Computed values

| crystal | space group | case | method | remark | result | experimental value |
|---|---|---|---|---|---|---|
| monoclinic ordered Ga0.75Al0.25N | #6 | pressurized to 16 GPa | HSE06@PBE | - | computed smallest direct gap 4.329 eV | Ga0.75Al0.25N (alloy, P63mc): band gap = 3.95 eV (film, 106 nm, 300 K, spectroscopic ellipsometry) |
| tetragonal ordered Hf0.5Ti0.5S2 | #119 | pressurized to 5 GPa | LAK | doubtful | density of states within about 0.2 eV of the Fermi level 0.041 states/eV per atom | - |
| tetragonal strontium hafnate (SrHfO3) | #99 | - | PBE | doubtful | volume 14.1 Å³/atom | - |
| Co4GeSn | P-6m2 | at 7.5 GPa | LAK | - | volume 12.3 Å³/atom | - |
| trigonal GaAl2 intermetallic | #164 | -1.5% [0001] uniaxial strain | PET-OMAD-S (machine-learned potential) | without LO-TO splitting | highest zone-center phonon frequency 288 cm-1 | - |
| rhombohedral As2In5P2Sb | #160 | - | SevenNet-0 (machine-learned potential) | without LO-TO splitting | highest zone-center phonon frequency 307 cm-1 | - |
| Cs2NaInCl6 | P4/mmm | at 8 GPa | PBEsol | - | volume 23.6 Å³/atom | - |
| trigonal BaAuInAs2 (barium gold indium arsenide) | #156 | -3% [0001] uniaxial strain | PBEsol | - | energy relative to the unstrained cell 4.896 meV/atom; uniaxial stress, positive in tension -1.804 GPa | - |